1. wurtzite indium phosphide (P63mc, No. 186): DFT-PBEsol calculated smallest direct gap 0.634 eV; vs experiment: InP (P63mc): band gap = 1.42 eV (nanostructure, 300 K, photoluminescence)